1. Ni3Be (space group P4/mmm): r²SCAN formation energy per atom -0.19 eV atom⁻¹
2. Sr4N2Cl5 (space group Immm, #71): r²SCAN+rVV10 formation energy per atom -2.23 eV atom⁻¹
3. Cs4Tc2TeCl10 (space group I4/mmm): r²SCAN+rVV10 formation energy per atom -1.61 eV atom⁻¹
4. Al2BiNaO6 (space group R3, #146): r²SCAN formation energy per atom -2.18 eV atom⁻¹
5. indium(I) iodide (InI) (space group Cmcm, #63): optB86b-vdW formation energy per atom -0.49 eV atom⁻¹ [experiment: formation enthalpy -27.8 kcal/mol, or -0.603 eV/atom (298 K)]
6. Li2GeIrO6 (space group Pnn2, #34): r²SCAN formation energy per atom -1.52 eV atom⁻¹
7. Fe4Sr2GeP3 (space group Amm2, #38): r²SCAN formation energy per atom -0.62 eV atom⁻¹
8. CsSbF6 (space group R-3m): PBE0 formation energy per atom -2.67 eV atom⁻¹
9. TaTl2LiTe4 (space group I-42m, #121): r²SCAN+rVV10 formation energy per atom -0.48 eV atom⁻¹
10. HgCuK4O4 (space group Imma, #74): r²SCAN+rVV10 formation energy per atom -1.12 eV atom⁻¹
11. AlB2-type tantalum diboride (space group P6/mmm, #191): GGA-PBE formation energy per atom -0.65 eV atom⁻¹ [experiment: formation enthalpy -189 kJ/mol (at 298 K, by fluorine bomb calorimetry)]
12. MoCrCl6 (space group R-3, #148): r²SCAN+U+rVV10 formation energy per atom -1.28 eV atom⁻¹
13. AgIrF8 (space group P4/nmm): GGA-PBE formation energy per atom -1.38 eV atom⁻¹
14. MnCaNI (space group P-3m1, #164): r²SCAN+rVV10 formation energy per atom -0.99 eV atom⁻¹
15. MnAs2O4 (space group P42/mbc, #135): r²SCAN+U formation energy per atom -1.57 eV atom⁻¹
16. Cr2FeBa5O8 (space group Pmmm, #47): r²SCAN+U formation energy per atom -2.50 eV atom⁻¹
17. rubidium triborate (RbB3O5) (space group Cc, #9): r²SCAN formation energy per atom -2.58 eV atom⁻¹
18. CoRb2O3 (space group Cmcm, #63): GGA-PBE formation energy per atom -1.25 eV atom⁻¹
19. Bi3O4HCl2 (space group P1, #1): r²SCAN formation energy per atom -1.27 eV atom⁻¹
20. α-manganese(II) telluride: r²SCAN+rVV10 formation energy per atom -0.56 eV atom⁻¹ [experiment: formation enthalpy -26.2 kcal/mol (298 K, vaporisation measurements)]
21. V7Ta5B8 (space group Amm2, #38): r²SCAN formation energy per atom -0.78 eV atom⁻¹
22. EuSiF6 (space group R-3m): r²SCAN formation energy per atom -3.75 eV atom⁻¹
23. Bi2Ni (space group Pmma, #51): r²SCAN+rVV10 formation energy per atom 0.06 eV atom⁻¹
24. LuSrCsCl6 (space group R3, #146): GGA-PBE formation energy per atom -2.32 eV atom⁻¹